First-principles data

We ran r2SCAN on RbPd2H (space group Fd-3m) and found that its volume is 18 Å³/atom.
When KNaCd₂Br₆ (space group R3) is calculated with r2SCAN+rVV10, the volume is 30 Å³/atom.
We ran r2SCAN on TaPt₉Zn₂ (space group P4/mmm) and found that its volume is 15 Å³/atom.
When Ta₄AuC₂P (space group P6̄m2) is calculated with r2SCAN, the volume is 14 Å³/atom.
When Ca₅TiN₄F₂ (space group Amm2) is calculated with r2SCAN, the volume is 16 Å³/atom.
When Li₂AgCrCl₆ (space group R3) is calculated with r2SCAN+U, the volume is 20 Å³/atom.
When Sr₂MgAu₃Sn₄ (space group P4̄m2) is calculated with r2SCAN, the volume is 25 Å³/atom.
We ran r2SCAN+rVV10 on C₉H₁₀N₂OS (space group P2₁) and found that its volume is 10 Å³/atom. As measured, C9H10N2OS (P21) has a volume of 10.15 Å³/atom (100 K, diffraction).